DFT results

tetragonal Fe₂B, at 16 GPa
functional: hybrid DFT (HSE06)
volume: 8.8 Å³ per atom
measured: Fe2B (I4/mcm) at ambient pressure: volume = 9.24 Å³/atom (diffraction)

cubic Ba₂YAsO₆ [Fm-3m]
functional: SOGGA
lowest optical phonon at the zone centre (negative if imaginary): 117.3 cm⁻¹

triclinic SbBr₃ [P-1], at 1 GPa
functional: HSE06+D3(BJ)
remark: without LO-TO splitting
top optical phonon: 231 cm⁻¹

trigonal TiTaCSe₂ [P3m1]
functional: DFT (LDA)
volume: 16.0 Å³ per atom

cubic intermetallic AlRhPdZn [F-43m]
functional: optB88-vdW
density of states within about 0.2 eV of the Fermi level: 0.454 states/eV per atom
mean Fermi velocity: 5.290 10⁵ m/s

HgTe [P3221], +2% biaxial strain in the (11-20) plane, other dimensions held
functional: PET-OMAD-S (machine-learned potential)
remark: without LO-TO splitting
top optical phonon: 166 cm⁻¹
measured: HgTe (zinc blende, F-43m): highest zone-centre phonon = 116 cm⁻¹ (film, 1.5 K, resonant Raman scattering)

cubic barium iron tantalum oxide (Ba₂FeTaO₆) [Fm-3m], lattice fixed to that of Ba₂AlTaO₆
functional: hybrid DFT (HSE06)
net moment: 0.50 μB per atom

orthorhombic ordered Ba₀.₅Sr₀.₅Ag₂ [Immm]
functional: hybrid DFT (HSE06)
energy of formation: -0.26 eV per atom

tetragonal TiV₃C₂N₂ [I4/mmm], lattice fixed to that of TiNb₃C₂N₂
functional: hybrid DFT (HSE06)
density of states within about 0.2 eV of the Fermi level: 0.608 states/eV per atom

tetragonal intermetallic NbFePtPd [I-4m2]
functional: mBEEF
net moment: 0.48 μB per atom

rhombohedral Cs₂TeN₂ [R-3m]
functional: MACE-MPA-0 (machine-learned potential)
bulk modulus: 18 GPa

tetragonal barium strontium zirconium oxide (BaSr₂Zr₃O₉) [P4/mmm]
functional: DFT (LDA)
remark: doubtful: it includes the strain energy of another functional's geometry
energy of formation: -3.65 eV per atom

rhombohedral Pb₄CdSTe₄ [R-3m]
functional: MS-PBEl
hole mass (harmonic mean over directions): 0.231 m_e

orthorhombic zirconium vanadium niobium nitride (ZrVNb₂N₄) [Pmm2]
functional: DFT-PBEsol
elastic Debye temperature: 729.9 K

tetragonal intermetallic Mo₃Al₂ [P4/mbm]
functional: DFT (r2SCAN)
computed band gap: 0.00 eV

Zr4NiCu [P4/mmm]
functional: LAK
remark: doubtful: it includes the strain energy of another functional's geometry
energy of formation: -0.13 eV per atom